First-principles data

At the SevenNet-0 (machine-learned potential) level, LiAgCuSe2 (C2/m) (remark: without LO-TO splitting) shows a highest phonon wavenumber at q = 0 (without LO–TO splitting) of 422 cm^-1.
According to LDA, SnAs₂Se₂Te₂ (R3m) (remark: without LO-TO splitting) has a highest phonon wavenumber at q = 0 (without LO–TO splitting) of 203 cm^-1.
At the GGA-PBEsol level, BiLi₃ (P6₃/mmc) (ε_[112̄0] = +2.4%, uniaxial) (remark: without LO-TO splitting) shows a highest phonon wavenumber at q = 0 (without LO–TO splitting) of 405 cm^-1.
According to PET-OMat-S (machine-learned potential), MoRuGeSi₃ (P4mm) (remark: without LO-TO splitting) has a highest phonon wavenumber at q = 0 (without LO–TO splitting) of 371 cm^-1.
At the GGA-PBEsol level, Al₄PAs₃ (Pmm2) (+1% (001) biaxial strain) (remark: without LO-TO splitting) shows a highest phonon wavenumber at q = 0 (without LO–TO splitting) of 408 cm^-1.
According to PET-OMat-S (machine-learned potential), In₄Ag (C2/m) (remark: without LO-TO splitting) has a highest phonon wavenumber at q = 0 (without LO–TO splitting) of 114 cm^-1.
At the r²SCAN level, SiGe (P6₃mc) (remark: without LO-TO splitting) shows a highest phonon wavenumber at q = 0 (without LO–TO splitting) of 490 cm^-1. As measured, Si0.5Ge0.5 (diamond-type random alloy, Fd-3m) has a highest zone-centre phonon of 490 cm⁻¹ (film, 300 K, Raman scattering).
According to PET-OMat-S (machine-learned potential), LaLi2In (Fm-3m) (remark: without LO-TO splitting) has a highest phonon wavenumber at q = 0 (without LO–TO splitting) of 310 cm^-1.
According to GGA-PBEsol, AgMo (P2₁/m) (remark: without LO-TO splitting) has a highest phonon wavenumber at q = 0 (without LO–TO splitting) of 229 cm^-1.
At the LDA level, PbGe (F4̄3m) (fixed SnGe cell) (remark: without LO-TO splitting) shows a highest phonon wavenumber at q = 0 (without LO–TO splitting) of 211 cm^-1.
At the r²SCAN level, NaCl-type InAs (-0.8% (111) biaxial strain) (remark: without LO-TO splitting) shows a highest phonon wavenumber at q = 0 (without LO–TO splitting) of 119 cm^-1. In experiments on unstrained InAs (F-43m), the highest zone-centre phonon is 215 cm⁻¹ (polycrystal, far-infrared reflectivity).
According to GGA-PBEsol, K3Li3PAs (R3m) (remark: without LO-TO splitting) has a highest phonon wavenumber at q = 0 (without LO–TO splitting) of 539 cm^-1.